Calculated properties

Crystal & Symmetry & Case & Theory & Remark & Result & lab value \\
\hline
Ag$_{4}$O$_{4}$PbSr & #5 & - & DFT-PBE & - & directionally averaged hole effective mass (harmonic mean) 1.396 m₀; Voigt–Reuss–Hill shear modulus 10.93 GPa; polycrystalline Young's modulus (Hill) 29.64 GPa; ν$_{VRH}$ 0.356; polycrystalline longitudinal sound velocity 2.665 km/s & - \\
GeSb$_{2}$Te$_{4}$ & - & two-dimensional crystal & vdW-DF-cx & - & calculated lowest direct bandgap 0.561 eV & - \\
AgGdHgPt & #216 & - & DFT-r2SCAN & - & magnetic moment 1.83 μB per atom & - \\
galena (PbS) & - & rock-salt (B1) input geometry & GW (G0W0 from PBE) & - & calculated VBM–CBM gap 0.59 eV & band gap 0.41 eV (powder, diffuse reflectance) \\
CrInNi$_{2}$O$_{5}$ & #63 & - & DFT-r2SCAN & - & magnetic moment 0.00 μB per atom & - \\
WMo3Se4Te4 & P-6m2 & +1% biaxial strain in the (0001) plane & rev-vdW-DF2 & - & atomic volume 23.2 Å^3/atom & - \\
rock-salt CdO & - & - & PW91 & - & compression modulus 133 GPa & bulk modulus 148 GPa (monteponite, 298 K, isothermal, K' fixed at 4) \\
AuLiSb & #215 & - & DFT (LDA) & - & density of states within about 0.4 eV of the Fermi energy 0.426 states/eV per atom; highest zone-center phonon frequency of the computed cell 323.1 1/cm; configurational energy (F$\bar{4}$3m ordering taken as zero) 101.7 meV/atom & - \\
Au$_{2}$LiPt & #10 & - & DFT-PBEsol & - & calculated VBM–CBM gap 0.00 eV & - \\
In4Al2P5Sb & Cm & - & DFT-r2SCAN & - & formation energy -0.38 eV atom⁻¹ & - \\
PtS$_{8}$SnZr$_{2}$ & #12 & (100)-plane biaxial strain: -1.2% & GFN1-xTB (tight binding) & doubtful: the gap is so narrow that the bands may be inverted & directionally averaged hole effective mass (harmonic mean) 0.751 m₀ & - \\
LaRh2InBi & I4mm & - & DFT-PBEsol & - & a-axis lattice constant 4.439 angstrom; lattice parameter c 11.38 angstrom; calculated density 9.898 g/cm3; mean nearest-neighbour distance 2.771 angstrom & - \\
BiGe$_{2}$InTe$_{5}$ & #156 & - & rev-vdW-DF2 & - & atomic volume 30.1 Å^3/atom & - \\
As$_{2}$Ga$_{2}$InP & #156 & - & PET-OMat-S (machine-learned potential) & - & atomic volume 24.7 Å^3/atom & - \\
AlCr$_{4}$CuS$_{8}$ & #216 & uniaxial strain ε = +2% along [111] & SevenNet-0 (machine-learned potential) & - & atomic volume 17.8 Å^3/atom & - \\
Ni$_{2}$PdPtSi$_{4}$ & #6 & (001)-plane biaxial strain: +1.6% & PET-OMat-S (machine-learned potential) & - & strain energy 4.615 meV/atom; half-trace of the in-plane stress tensor (compression negative) 3.265 GPa & - \\
ordered Si$_{0.5}$Sn$_{0.5}$ & #51 & -3.6% biaxial (100) strain at constant perpendicular cell length & GFN1-xTB (tight binding) & - & strain energy 38.70 meV/atom; half-trace of the in-plane stress tensor (compression negative) -6.822 GPa & - \\
ordered Ta$_{0.25}$Nb$_{0.75}$C & #65 & - & DFT-PBE & - & density of states within about 0.2 eV of the Fermi energy 0.349 states/eV per atom & - \\
GeHfO$_{8}$Si$_{2}$ & #71 & - & LAK & - & effective mass of electrons 0.39 m₀ & - \\
Ni3S4 & Fd-3m & -2.4% biaxial strain in the (001) plane & DFT-PBEsol & - & density of states within about 0.4 eV of the Fermi energy 0.569 states/eV per atom; strain energy 11.35 meV/atom; half-trace of the in-plane stress tensor (compression negative) -5.192 GPa & - \\
Cs$_{2}$I$_{6}$LiSb & #225 & external pressure of 3 GPa & DFT-PBEsol & - & atomic volume 36.0 Å^3/atom & - \\
GeSc$_{2}$SeTe$_{3}$ & - & two-dimensional crystal & DFT-r2SCAN & doubtful: it includes the strain energy of another functional's geometry & formation energy -1.10 eV atom⁻¹ & - \\
ordered In$_{0.5}$Ga$_{0.5}$S & - & two-dimensional crystal, -2% equibiaxial in-plane strain & WC & - & calculated lowest direct bandgap 2.188 eV & - \\
InGaSe2 & - & sheet & DFT-PBE & doubtful & directionally averaged hole effective mass (harmonic mean) 3.080 m₀ & - \\
alpha-CdIn$_{2}$Se$_{4}$ & - & (001)-plane biaxial strain: +1% & DFT-r2SCAN & - & strain energy 0.920 meV/atom; half-trace of the in-plane stress tensor (compression negative) 0.517 GPa & - \\
Pb$_{3}$SeTe$_{4}$Zn$_{2}$ & #12 & - & DFT-PBEsol & - & formation energy -0.28 eV atom⁻¹ & - \\
InN$_{6}$Sc$_{4}$Y & #8 & - & AM05 & - & effective mass of electrons 0.27 m₀ & - \\
ordered Zr$_{0.5}$Ti$_{0.5}$O$_{2}$ & #11 & external pressure of 10 GPa & DFT-PBE & - & maximum first-shell O–neighbour separation r$_{max}$ 2.119 angstrom; volume change -6.093 % & - \\
CsF$_{3}$Sr & #221 & - & DFT-PBE & doubtful & lowest optical phonon frequency at Γ (imaginary shown as negative) 68.68 1/cm & - \\
AsBiGa$_{2}$ & #115 & - & PBE+D3(BJ) & - & atomic volume 27.3 Å^3/atom & - \\
ordered Sn$_{0.5}$Ge$_{0.5}$Te & #227 & - & DFT-HSE06 & doubtful: it includes the strain energy of another functional's geometry & configurational energy (R$\bar{3}$m ordering taken as zero) 0.199 meV/atom & - \\
Hf$_{4}$N$_{3}$ & #139 & - & DFT-PBEsol & - & atomic volume 13.0 Å^3/atom & - \\